Computed values

With r2SCAN+rVV10, we obtain for HfTe2 [No. 194] a D(E) averaged from about 0.2 eV below to about 0.2 eV above E_F of 0.174 states/eV per atom and a ΔE vs. 1T structure of 151.0 meV atom⁻¹.
Calculations on AgNi2Ge [No. 225] with RPBE yield a D(E) averaged from about 0.2 eV below to about 0.2 eV above E_F of 0.662 states/eV per atom and a mean carrier speed at the Fermi energy of 5.035 10⁵ m/s.
With PBEsol, we obtain for NiCoNbY [No. 38] (at p = 6 GPa) a D(E) averaged from about 0.2 eV below to about 0.2 eV above E_F of 0.752 states/eV per atom and a mean carrier speed at the Fermi energy of 3.093 10⁵ m/s.
With PBE, we obtain for TiGeSi [No. 15] a D(E) averaged from about 0.2 eV below to about 0.2 eV above E_F of 0.370 states/eV per atom.
Calculations on Co2Y2O3S3 [No. 115] with PW91 yield a D(E) averaged from about 0.2 eV below to about 0.2 eV above E_F of 0.637 states/eV per atom, a spin polarisation near the Fermi level of -33.09 % and a largest atomic spin magnetic moment of 0.505 μ_B.
Calculations on Li6CSe [P-6m2] with PBE yield a D(E) averaged from about 0.2 eV below to about 0.2 eV above E_F of 0.103 states/eV per atom.
Calculations on A15 Cr3Ge with PBEsol yield a D(E) averaged from about 0.2 eV below to about 0.2 eV above E_F of 0.746 states/eV per atom and an E − E(Pm-3m) of -291.6 meV atom⁻¹.
With LDA (VWN), we obtain for AlCuAg [No. 44] (at the lattice parameters of NiCuAl) a D(E) averaged from about 0.2 eV below to about 0.2 eV above E_F of 0.209 states/eV per atom and a mean carrier speed at the Fermi energy of 11.63 10⁵ m/s.
With LDA, we obtain for GaBNAs [P3m1] a D(E) averaged from about 0.2 eV below to about 0.2 eV above E_F of 0.217 states/eV per atom and a mean carrier speed at the Fermi energy of 10.27 10⁵ m/s.
Calculations on SrHgN [No. 131] with PBEsol yield a D(E) averaged from about 0.2 eV below to about 0.2 eV above E_F of 0.326 states/eV per atom.
With r2SCAN, we obtain for MnAs [Pnma] (remark: doubtful: this method may have relaxed the cell to another structure than the given one) a D(E) averaged from about 0.2 eV below to about 0.2 eV above E_F of 0.395 states/eV per atom, a spin polarisation near the Fermi level of 7.95 % and a largest atomic spin magnetic moment of 3.775 μ_B. In experiments on MnAs (P63/mmc), the ordered moment is 3.3 μB (for Mn, 4 K, neutron diffraction).
With LDA, we obtain for Ti2CO [No. 166] ((11-20) in-plane biaxial strain of -2%) a D(E) averaged from about 0.2 eV below to about 0.2 eV above E_F of 0.394 states/eV per atom.
With PBE+D2, we obtain for L12 Cu3Pd a D(E) averaged from about 0.2 eV below to about 0.2 eV above E_F of 0.378 states/eV per atom and a mean carrier speed at the Fermi energy of 6.976 10⁵ m/s.
With PBEsol, we obtain for Li7Mg [P-6m2] (+2.4% biaxial strain in the (0001) plane) a D(E) averaged from about 0.2 eV below to about 0.2 eV above E_F of 0.491 states/eV per atom.
Calculations on MoW [No. 40] with PBE yield a D(E) averaged from about 0.2 eV below to about 0.2 eV above E_F of 0.486 states/eV per atom.
With r2SCAN, we obtain for β′-RuNb (shear strain of +2.4% between the [110] and [001] directions) a D(E) averaged from about 0.2 eV below to about 0.2 eV above E_F of 1.125 states/eV per atom, a mean carrier speed at the Fermi energy of 4.711 10⁵ m/s, a strain-induced change in total energy of 1.467 meV atom⁻¹ and a shear stress of 1.202 GPa.
With PBE, we obtain for HfSi [No. 65] a D(E) averaged from about 0.2 eV below to about 0.2 eV above E_F of 0.472 states/eV per atom and a mean carrier speed at the Fermi energy of 4.984 10⁵ m/s.
Calculations on TaSbS5 [No. 107] with PBEsol yield a D(E) averaged from about 0.2 eV below to about 0.2 eV above E_F of 0.419 states/eV per atom.
Calculations on GaRhZr2 [No. 47] with PBEsol yield a D(E) averaged from about 0.2 eV below to about 0.2 eV above E_F of 0.892 states/eV per atom and a mean carrier speed at the Fermi energy of 3.631 10⁵ m/s.
With PBE, we obtain for MoAg [Cmmm] (-1% uniaxial strain along [001]) a D(E) averaged from about 0.2 eV below to about 0.2 eV above E_F of 0.733 states/eV per atom, a strain-induced change in total energy of 0.698 meV atom⁻¹ and a uniaxial stress σ (positive in tension) of -1.245 GPa.
With PBE+D3(BJ), we obtain for NiPS3 [C2/m] (+1% uniaxial strain along [100]) (remark: not the ground state) a D(E) averaged from about 0.2 eV below to about 0.2 eV above E_F of 0.288 states/eV per atom, a spin polarisation near the Fermi level of -1.88 %, a largest atomic spin magnetic moment of 1.189 μ_B, a strain-induced change in total energy of 0.663 meV atom⁻¹ and a uniaxial stress σ (positive in tension) of 1.297 GPa. When unstrained NiPS3 (monoclinic layered honeycomb, C2/m) is measured, the ordered moment is 1.05 μB (for Ni, quoted from earlier experiment).
With LDA, we obtain for AuAg7InSn [Pm] a D(E) averaged from about 0.2 eV below to about 0.2 eV above E_F of 0.310 states/eV per atom.
Calculations on Ni2Hf [No. 227] (at the lattice parameters of HfW2) with PBE (remark: doubtful) yield a D(E) averaged from about 0.2 eV below to about 0.2 eV above E_F of 0.746 states/eV per atom.
Calculations on CoFeAs2 [No. 31] ((001) in-plane biaxial strain of -2.4%) with PBEsol (remark: doubtful) yield a D(E) averaged from about 0.2 eV below to about 0.2 eV above E_F of 0.335 states/eV per atom and a strain-induced change in total energy of 17.11 meV atom⁻¹.